Simulation summary

1. Ti2RuNi2Al5 (P4/mmm), Si on the Al site (SiAl) (13-fold site), 1/20 substitution: r2SCAN meta-GGA unit cell dimension a 2.902 Å, lattice constant c 16.40 Å, average distance from the dopant site to its 13 nearest neighbors 2.698 Å, lattice volume change on a per-atom basis -0.494 %
2. Mg2Cd3STe4 (Cm), Be on the Mg site (BeMg), 1/6 substitution: HSE06 hybrid DFT (remark: doubtful: it includes the strain energy of another functional's geometry) substitution energy 1.33 eV
3. LiUN2 (I41/amd), (001) surface, 5.5 Å film: HSE06 hybrid DFT (remark: doubtful) theoretical bandgap 1.73 eV
4. CrSbSe3 (Pnma): r2SCAN meta-GGA unit cell dimension a 9.370 Å, lattice parameter b 3.817 Å, lattice constant c 13.56 Å
5. (100)-oriented PtNi6Zn2 surface (C2/m), d_slab = 11.3 Å: MACE-MPA-0 (machine-learned potential) E_surf 2.02 J/m²
6. cubic titanium trialuminide, W on the Ti site (WTi), 6.25% W substitution: r2SCAN meta-GGA unit cell dimension a 3.953 Å, average distance from the dopant site to its 12 nearest neighbors 2.784 Å, lattice volume change on a per-atom basis -0.241 %
7. (10-10)-oriented Ti2NiAl3 surface (P6_3/mmc), d_slab = 8.8 Å: r2SCAN meta-GGA density of states within about 0.2 eV of the Fermi energy 0.574 states/eV per atom, spin polarization near EF -14.93 %, highest spin magnetic moment among all atomic sites 1.044 μ_B
8. (010)-oriented Mg2Cd2ZnS5 surface (Cm), d_slab = 6.0 Å: HSE06 hybrid DFT E_vac − E_CBM 3.25 eV
9. CuAlTe2 (I-42d), Ti substituting for Al, 1 in 8: WC total magnetic moment per cell 1 μ_B, highest spin magnetic moment among all atomic sites 1.077 μ_B
10. Sc4SbTeSeS (P2/m): PET-MAD-S 1.6 (machine-learned potential) aggregate shear-wave velocity VS 2.943 km/s, Debye temperature from elastic constants 347.3 K
11. MgYSc2Cu4 (R-3m), neutral antisite Y on the Mg sublattice (YMg), supercell of 32 atoms: GGA-PBEsol density of states within about 0.4 eV of the Fermi energy 0.703 states/eV per atom
12. Sc2InN, (10-10) thin film, thickness ≈ 14 Å, indices referred to the ordered cell: HISS E_vac − EF 3.43 eV
13. (010)-oriented Ba2SrTaO6 surface (C2/m), d_slab = 9.1 Å: r2SCAN meta-GGA mean nearest-neighbour (NN) spacing 2.158 Å, slab thickness between the outermost nuclei 8.385 Å, minimum interatomic distance 1.893 Å
14. AgSe2O5 (P-1), neutral vacancy on the Se sublattice (VSe) (site 2 of 2), supercell of 32 atoms: rVV10 theoretical maximum gap around the Fermi energy 1.722 eV, theoretical E_gap (HOMO-LUMO) 0.086 eV
15. CaTa4O11 (P6_322), Zr on the Ta site (ZrTa) (site 2 of 2), 1/8 substitution: HSE06 hybrid DFT theoretical maximum gap around the Fermi energy 2.965 eV, theoretical E_gap (HOMO-LUMO) 1.968 eV, total magnetic moment per cell 1 μ_B, highest spin magnetic moment among all atomic sites 0.442 μ_B; vs measured: undoped CaTa4O11 (P6322): band gap = 4.5 eV (optical transmission)
16. Al3N2P (Cm), Si on the Al site (SiAl) (site 5 of 6), 1/36 substitution: GGA-PBEsol (remark: doubtful: the cell isn't fully relaxed) theoretical E_gap (HOMO-LUMO) 0.000 eV
17. (11-20)-oriented Pt7Ni2 surface (P-31m), d_slab = 9.4 Å: PET-OMat-S (machine-learned potential) E_surf 2.01 J/m²
18. (110)-oriented Heusler ScCu2Ga surface (Fm-3m), d_slab = 8.6 Å: HISS E_vac − EF 3.94 eV
19. MoWO6 (P4mm), Nb on the W site (NbW), 1/4 substitution: LAK (remark: doubtful: it includes the strain energy of another functional's geometry) substitution energy -0.15 eV
20. LaYRu4 (F-43m), Co on the Ru site (CoRu), 1/16 substitution: N12 density of states within about 0.4 eV of the Fermi energy 1.381 states/eV per atom, spin polarization near EF -2.69 %, highest spin magnetic moment among all atomic sites 0.480 μ_B
21. Z-phase NbCrN, vanadium on the Nb site, 25% V substitution: GGA-PBEsol density of states within about 0.4 eV of the Fermi energy 0.462 states/eV per atom
22. AgCu2I4 (I-4): r²SCAN-L density of states within about 0.4 eV of the Fermi energy 0.810 states/eV per atom
23. Nb4AlC3 (P6_3/mmc), Sn on the Al site (SnAl), 12.5% Sn substitution: r2SCAN meta-GGA unit cell dimension a 3.147 Å, lattice constant c 24.34 Å, average distance from the dopant site to its 12 nearest neighbors 3.045 Å, lattice volume change on a per-atom basis 0.551 %
24. TiTa2Mo6 (P-31m): r2SCAN meta-GGA E_form -0.11 eV atom⁻¹
25. Fe5GaAl4 (P4/mmm): HSE06 hybrid DFT density of states within about 0.2 eV of the Fermi energy 0.323 states/eV per atom, spin polarization near EF -43.73 %, highest spin magnetic moment among all atomic sites 2.482 μ_B
26. BaVNiAsP (C222_1): r2SCAN meta-GGA average distance from As to its 4 nearest neighbors 2.425 Å
27. Al2AsSb (Pm), Si on the Al site (SiAl) (site 1 of 6), 1/12 substitution: GGA-PBEsol substitution energy 1.32 eV
28. (10-10)-oriented MgRh3In2 surface (P-3m1), d_slab = 7.7 Å: GGA-PBEsol density of states within about 0.2 eV of the Fermi energy 0.472 states/eV per atom
29. K6InTe4Cl (P6_3mc), I on the Te site (ITe) (4-fold site), 1/8 substitution: r²SCAN+D3(BJ)-ATM substitution energy 0.21 eV
30. Pt2Cu3Al2 (R3m), neutral vacancy on the Al sublattice (VAl) (next to 6 Al and 6 Cu), supercell size: 28 atoms, reference: pure elements: r2SCAN meta-GGA formation enthalpy 1.32 eV
31. CeZn5 (P6/mmm): GGA-PBEsol density of states within about 0.4 eV of the Fermi energy 1.636 states/eV per atom, highest spin magnetic moment among all atomic sites 0.511 μ_B
32. VMo6 (C2/m): r2SCAN meta-GGA density of states within about 0.4 eV of the Fermi energy 0.544 states/eV per atom